formula, space group, system, theory, theoretical band gap [eV], measured
Cu1 Ni3, "I4/mmm, No. 139", "(1 0 0) face, 5.3 Å thick layer", DFT-PBE, 0.00, -
ZrTiO4, C2/m, "(110) surface, 10.9 Å film", PW91, 3.17, "bulk ZrTiO4 (alloy, Pbcn): band gap = 3.65 eV (diffuse reflectance at room temperature)"
TlGaSeTe, R3m, -, HSEsol, 0.42, -
Al2 Ge2 La1, "P-3m1, No. 164", "(11-20) face, 6.5 Å thick layer", DFT-PBE, 0.00, "bulk Al2 Ge2 La1 (P-3m1): band gap = 0 eV (a metal, no gap)"
Na2TaNbO6, P4/mmm, -, HSE06@PBE, 3.84, -
Bi2 Ga1 S6 Sb1, -, free-standing 2D crystal, DFT-PBE, 0.93, -
In4 P1 Sb3, "Amm2, No. 38", -, vdW-DF-cx, 0.00, -
Al1 B1 N2, "P-6m2, No. 187", -, HSE06@PBE, 4.30, -
Nb1 O8 Sc1 Ta1 Y1, "P2, No. 3", -, GW (G₀W₀@PBE), 5.45, -
In1 Ni2 Zr2, "P4/mbm, No. 127", "(1 0 0) face, 3.6 Å thick layer", DFT-PBEsol, 0.00, -
gallium(II) sulfide, "R-3m, No. 166", "free-standing 2D crystal, 1-layer", PBE+D3(BJ), 2.51, "GaS (3-layer polytype, R-3m): band gap = 2.55 eV (film, room-temperature photoluminescence)"
antimony(III) selenide, "Pnma, No. 62", -, PBE0@PBE, 1.82, band gap = 1.15 eV
In3GaTe2Se2, Cm, -, DFT (LDA), 0.15, -
tellurium disulfide, "C2, No. 5", -, HSE06@PBE, 1.53, -
θ-Al2Cu, I4/mcm, "(101) surface, 3.8 Å film", DFT (LDA), 0.00, "bulk Al2Cu (Al2Cu type, I4/mcm): band gap = 0 eV (a metal, no gap)"
yttrium tantalate, "I-4m2, No. 119", -, SCAN, 2.89, "YTaO4 (P2/c): band gap = 5.1 eV (powder, absorption edge and luminescence excitation)"